Computed values

Task: estimate the DFT-r2SCAN result for Sc6BiP4 (Cmcm).
Answer: plasma frequency ωp 2.23 eV, square root of the mean-square Fermi velocity 3.33 ×10⁵ m/s, ρ0 × λ 35.2 ×10⁻¹⁶ Ω m², minimum plasma energy ħω_p 1.18 eV, largest intraband plasma frequency 2.68 eV and figure of merit ρλ along the optimal transport axis 24.2 ×10⁻¹⁶ Ω m²

Task: estimate the DFT-r2SCAN result for orthorhombic ordered Mg0.75Zn0.25 (Cmcm).
Answer: second-order elastic constant C44 33.1 GPa, second-order elastic constant C55 29.9 GPa and second-order elastic constant C66 26.0 GPa

Task: estimate the DFT-r2SCAN result for monoclinic NaCeClF4 (C2/m).
Answer: m*h,∥c 0.78 mₑ

Q: What does r²SCAN+rVV10 give for monoclinic Tl2InCl5 (C2/c)?
A: The minimum In–Cl interatomic distance is 2.47 Å and the minimum Tl–Cl interatomic distance is 3.08 Å.

Q: What does DFT-r2SCAN give for tetragonal LaCu2ZnAl (I-4m2)?
A: The per-atom electron population of the occupied Zn(3d) states is 9.9, the mean energy of the filled zinc 3d states measured from the Fermi level is -7.29 eV, the per-atom electron population of the occupied Al(3p) states is 2.7 and the mean energy of the filled aluminum 3p states measured from the Fermi level is -2.59 eV.

Task: estimate the DFT-r2SCAN result for Ca2Ni2Ga (Immm).
Answer: real part of the dielectric constant at a wavelength of 633 nm -3.4 and imaginary dielectric function ε2(633 nm) 14

Task: estimate the DFT-r2SCAN result for tetragonal MgPd2Al9 (I41/amd).
Answer: unscreened free-carrier plasma energy ħω_p 3.86 eV, minimum unscreened ħω_p over polarizations 3.53 eV, lowest bulk plasmon energy 15.92 eV, plasmonic figure of merit −ε′/ε″ at 633 nm 0.58, solar absorptance of an opaque sample 26 % and luminous transmittance T_lum for a 10 nm thin film 13 %

Task: estimate the r²SCAN+U+rVV10 result for triclinic WHBr6 (P-1).
Answer: average W Bader charge 1.99 e, average H Bader charge 0.29 e and average Br Bader charge -0.38 e

Task: estimate the DFT-r2SCAN result for tetragonal La3Hg2 (I4/mmm).
Answer: E_form -0.47 eV/atom

Task: estimate the r²SCAN+rVV10 result for SrLaSe2F (P4/nmm).
Answer: per-atom electron population of the occupied La(5d) states 1.6, VBM-referenced center of mass of the occupied La 5d partial DOS -2.20 eV, per-atom electron population of the occupied La(4f) states 0.2, VBM-referenced center of mass of the occupied La 4f partial DOS -1.30 eV, per-atom electron population of the occupied Se(4p) states 4.8 and VBM-referenced center of mass of the occupied Se 4p partial DOS -1.53 eV

Q: What does DFT-r2SCAN give for tetragonal Li2EuGeSe4 (I-42m)?
A: The per-atom electron population of the occupied Se(4p) states is 4.7 and the VBM-referenced center of mass of the occupied Se 4p partial DOS is -3.51 eV.

Task: estimate the r²SCAN+rVV10 result for BaGdAuSe3 (Cmcm).
Answer: atomic volume 26.7 Å3/atom
Measurements on it find a volume of 26.25 Å³/atom (diffraction).

Task: estimate the DFT-r2SCAN result for tetragonal Ni5Ga2Sb (I4/mmm).
Answer: ρλ along the worst axis 19.6 ×10⁻¹⁶ Ω m² and spin polarisation of the current 24 %

Task: estimate the r²SCAN+rVV10 shifted to the HSE06 gap result for C12H12AgK5N2O22S4 (P-1).
Answer: photon energy hν at the 1 per micron onset of direct absorption 2.86 eV, calculated offset of the absorption onset above the band gap 0.00 eV, photon energy hν at the 10 per micron onset of direct absorption 2.87 eV, 589 nm absorption coefficient due to k-conserving transitions 0.00 per μm and limiting efficiency of a 0.5-micrometre-thick solar cell based on the direct absorption spectrum 5.2 %

Q: What does r²SCAN+rVV10 give for CsAs (P-62m)?
A: The density-of-states mass of conduction electrons is 2.7 mₑ, the effective DOS Nc (T = 300 K) is 1.1e+20 per cm³, the ΔE to next CB is 0.02 eV, the hole mass is 0.94 mₑ, the hole DOS effective mass is 1.8 mₑ and the Nv at 300 K is 6e+19 per cm³.

Task: estimate the DFT-r2SCAN result for tetragonal VMn2CoIr2Ga2 (P-4m2).
Answer: interband ε2 at 0.5 eV 48, interband ε2 at 0.75 eV 38, interband ε2 at 1 eV 23, interband ε2 at 1.25 eV 21, interband ε2 at 1.5 eV 19 and interband ε2 at 2 eV 19